{"formula": "Sr₂PdAg", "sg": "P4/mmm", "xc": "HSE06", "ΘD (elastic) [K]": 181.2}
{"formula": "Ta₁₀ZrV", "sg": "C2/m", "xc": "PBEsol", "atomic volume [Å³ per atom]": 17.6}
{"formula": "BaAg₂SnS₂Se₂", "sg": "C2", "case": "+2% biaxial strain in the (001) plane, other dimensions held", "xc": "PBEsol", "strain energy [meV per atom]": 4.871, "mean in-plane stress (negative in compression) [GPa]": 1.428}
{"formula": "Ga₂AlTe₃", "sg": "C2/m", "xc": "PET-OMat-S+D3(BJ) (machine-learned potential)", "lowest zone-center optical phonon frequency (negative if imaginary) [cm⁻¹]": 37.93}
{"formula": "ScRuGa₅", "sg": "P4/mmm", "xc": "PBEsol", "elastic stiffness constant C33 [GPa]": 166.7, "elastic stiffness constant C44 [GPa]": 61.82, "VRH Poisson's ratio": 0.296, "polycrystalline longitudinal sound velocity [km/s]": 4.915, "shear sound speed (polycrystalline) [km/s]": 2.647, "ΘD (elastic) [K]": 344.8}
{"formula": "AuRhCuZn", "sg": "F4̄3m", "xc": "r2SCAN", "E_f [eV atom⁻¹]": -0.21}
{"formula": "HgAlSe", "sg": "P6̄m2", "xc": "MVS", "calculated band-gap energy [eV]": 0.00}
{"formula": "InGa₃Sb₄", "sg": "P4̄m2", "xc": "PBEsol+D3(BJ)", "elastic stiffness constant C44 [GPa]": 34.04, "VRH Poisson's ratio": 0.284, "Vickers hardness (empirical model) [GPa]": 4.034, "polycrystalline longitudinal sound velocity [km/s]": 3.906, "shear sound speed (polycrystalline) [km/s]": 2.146, "ΘD (elastic) [K]": 231.8}
{"formula": "ScHfTaO₆", "sg": "P4₂nm", "case": "+4.5% uniaxial strain along [100], other dimensions held", "xc": "HSE06", "calculated band-gap energy [eV]": 4.86}
{"formula": "Na₂MgZrS₄", "sg": "P2/m", "case": "on the lattice of Na2MgZrSe4", "xc": "WC", "calculated band-gap energy [eV]": 1.30}
{"formula": "strontium carbonate", "sg": "R3m", "xc": "r2SCAN", "cell parameter a [angstrom]": 5.132, "cell parameter along the c axis [angstrom]": 8.418, "volumetric mass density [g cm⁻³]": 3.830, "average distance from each atom to its closest neighbor [angstrom]": 1.539, "shortest Sr–neighbor distance in the first coordination shell [angstrom]": 2.555, "longest Sr–X distance (X = first-shell neighbor) [angstrom]": 2.720, "experiment": "SrCO3 (Pnma): density 3.736 g/cm³"}
{"formula": "HfTa₃C₂N₂", "sg": "P3m1", "xc": "PBEsol", "resistivity ρ at 300 K [μΩ-cm]": 44.6}
{"formula": "Cs₂Rb₂BeP₂", "sg": "R3̄m", "xc": "r2SCAN", "direction-averaged hole mass mh (harmonic mean) [m₀]": 1.543}
{"formula": "MoSiC₂", "sg": "P6₃mc", "xc": "SCAN", "electronic DOS in a window of about ±0.2 eV centered on the Fermi energy [states/eV per atom]": 0.314}
{"formula": "yttrium dialuminide", "sg": "P6/mmm", "case": "+2% biaxial strain in the (0001) plane, other dimensions held", "xc": "r2SCAN", "lowest zone-center optical phonon frequency (negative if imaginary) [cm⁻¹]": 160.7}
{"formula": "Cs₂CaMg₂S₄", "sg": "C2/m", "xc": "PBEsol", "conduction-band effective mass [m₀]": 0.29}
{"formula": "Cd5HgS6", "sg": "P1", "xc": "DSH", "calculated band-gap energy [eV]": 1.85}
{"formula": "Sn₃PbTe₄", "sg": "Pm3̄m", "xc": "SG4", "E_f [eV atom⁻¹]": -0.31}
{"formula": "RbAg₂Cl₃", "sg": "Immm", "xc": "GAM", "lowest zone-center optical phonon frequency (negative if imaginary) [cm⁻¹]": -48.14, "direction-averaged optical dielectric constant": 3.109, "orientationally averaged refractive index in the long-wavelength limit": 1.763}
{"formula": "FeGe2", "sg": "I4/mcm", "case": "at 9 GPa", "xc": "LAK", "electronic DOS in a window of about ±0.2 eV centered on the Fermi energy [states/eV per atom]": 0.343, "near-EF spin polarization [%]": -12.85, "largest single-site spin moment (m_max) [Bohr magnetons]": 1.865, "experiment": "FeGe2 (I4/mcm) at ambient pressure: ordered moment 1.2 μB (for Fe)"}
{"formula": "delafossite silver indium oxide", "sg": "R3̄m", "case": "-3% uniaxial strain along [11-20]", "xc": "HSE06", "atomic volume [Å³ per atom]": 14.6, "experiment": "unstrained AgInO2 (R-3m): volume 14.63 Å³/atom (diffraction)"}
{"formula": "titanium monosulfide", "sg": "P6̄m2", "xc": "r²SCAN-L", "electronic DOS in a window of about ±0.2 eV centered on the Fermi energy [states/eV per atom]": 0.180, "Fermi velocity averaged over the Fermi surface [10⁵ m/s]": 2.229}
{"formula": "Cd₃Zn₄Se₇", "sg": "R3m", "xc": "Stillinger-Weber (force field)", "Hill shear modulus [GPa]": 29.94, "aggregate Young's modulus Y (VRH) [GPa]": 77.22, "elastic stiffness constant C11 [GPa]": 114.0, "elastic stiffness constant C12 [GPa]": 44.11, "elastic stiffness constant C13 [GPa]": 35.39, "elastic stiffness constant C33 [GPa]": 95.99}
{"formula": "TiVCSi", "sg": "Pmm2", "xc": "HSE06", "electronic DOS in a window of about ±0.2 eV centered on the Fermi energy [states/eV per atom]": 0.376}
{"formula": "Mg₄ZnO₅", "sg": "I4/m", "case": "+1.5% biaxial strain in the (100) plane", "xc": "DD-PBE0", "calculated smallest direct gap [eV]": 6.519}
{"formula": "Pb2HfZrO6", "sg": "P1", "xc": "GW (G₀W₀@r²SCAN)", "remark": "doubtful: the cells may differ in a second way, such as a distortion that only some of them made, so their differences needn't come from the stated change", "calculated band-gap energy [eV]": 3.33}
{"formula": "ScMnRhPt", "sg": "F4̄3m", "xc": "r2SCAN", "atomic volume [Å³ per atom]": 15.8}
{"formula": "LiBiOSe", "sg": "P4/nmm", "case": "-2.25% biaxial strain in the (001) plane", "xc": "r2SCAN", "remark": "without LO-TO splitting", "highest-frequency Γ mode without LO–TO splitting [cm⁻¹]": 495}
{"formula": "InAl", "sg": "P1̄", "case": "on the lattice of InSn", "xc": "r2SCAN", "electronic DOS in a window of about ±0.2 eV centered on the Fermi energy [states/eV per atom]": 0.448, "Fermi velocity averaged over the Fermi surface [10⁵ m/s]": 13.88, "orientationally averaged unscreened plasma frequency [eV]": 10.44, "product of resistivity and electron mean free path, averaged over directions [10⁻¹⁶ Ω m²]": 7.228}
{"formula": "MoHfFeAl", "sg": "P4mm", "xc": "r2SCAN", "electronic DOS in a window of about ±0.2 eV centered on the Fermi energy [states/eV per atom]": 0.771, "Fermi velocity averaged over the Fermi surface [10⁵ m/s]": 2.753, "near-EF spin polarization [%]": 4.98, "largest single-site spin moment (m_max) [Bohr magnetons]": 2.025}
{"formula": "Sn₂CN₄", "sg": "Aea2", "xc": "HSE06", "calculated band-gap energy [eV]": 2.94}
{"formula": "Ag2BiGaSe4", "sg": "I-4", "xc": "MACE-MPA-0 (machine-learned potential)", "remark": "without LO-TO splitting", "highest-frequency Γ mode without LO–TO splitting [cm⁻¹]": 185}